Computed values

GeF2 (P2_12_12_1)
functional: r²SCAN+rVV10
remark: doubtful
lattice constant a: 4.457 Å
unit cell dimension c: 8.020 Å
experiment: a = 4.682, b = 5.158, c = 8.312 Å (diffraction, on the paper's own axes)

Co6Fe3Y2Lu (R-3m)
functional: r2SCAN
calculated energy band gap: 0.00 eV